Formula	Symmetry	Functional	Lattice constant a [Å]	Lattice constant c [Å]	Density [g/cm³]	Mean distance to the nearest neighbour [Å]	expt.
Ca1 Rh2 Si2	I4/mmm	DFT-PBEsol	4.052	9.958	6.136	2.523	a = 4.07 Å (powder X-ray diffraction)